Simulation summary

half-Heusler GdPdBi; r2SCANh; calculated minimum vertical gap between the valence and conduction bands: 0.61 eV [experiment: band gap 0.08 eV (polycrystal, Arrhenius slope of high-temperature resistivity)]
rubidium silver vanadium sulfide Rb2AgVS4 (Fddd); PBE0; calculated minimum vertical gap between the valence and conduction bands: 3.28 eV
NbS2Cl2 (C2/m); revTPSS (remark: it relaxed far from the starting structure); calculated minimum vertical gap between the valence and conduction bands: 1.73 eV
sillenite Bi12SiO20, on the r2SCAN structure; LC-ωPBE; calculated minimum vertical gap between the valence and conduction bands: 8.77 eV
rock-salt RbF (Fm-3m), on the r2SCAN structure; DD-RSH-CAM with spin-orbit coupling; calculated minimum vertical gap between the valence and conduction bands: 11.95 eV [experiment: band gap 10.3 eV]
black orthorhombic CsPbI3, on the r2SCAN+rVV10 structure; DD-r2SCANH with spin-orbit coupling; calculated minimum vertical gap between the valence and conduction bands: 1.77 eV
sodium barium copper sulfide NaBa2Cu3S5 (C2/m); revPBE; calculated minimum vertical gap between the valence and conduction bands: 0.95 eV
orthorhombic perovskite SrHfO3 (Pnma); HSE06+D3; calculated minimum vertical gap between the valence and conduction bands: 5.90 eV [experiment: SrHfO3 (Pnma): band gap 6.1 eV (film, spectroscopic ellipsometry)]